DFT results

## barium strontium titanium oxide (BaSrTi2O6) (R3m)
PET-OMat-S+D3(BJ) (machine-learned potential) results
average volume per atom: 12.6 Å^3/atom

## AlB2-type TaB2 (P6/mmm)
r2SCAN results
DOS within ~0.2 eV of E_F: 0.317 states/eV per atom
average Fermi velocity: 9.110 10⁵ m/s
shear modulus (VRH average): 203.3 GPa
Hill Young's modulus E_H: 502.3 GPa
elastic stiffness constant C11: 616.5 GPa
elastic stiffness constant C12: 161.5 GPa
experiment: shear modulus 228 GPa (powder), Young's modulus 550 GPa

## Sn4S2SeTe (C2/m), -0.5% biaxial strain parallel to (100)
r2SCAN results
average volume per atom: 26.9 Å^3/atom

## Co4SiSb2 (I4/mcm)
PBE results
magnetization M: 0.23 μB/atom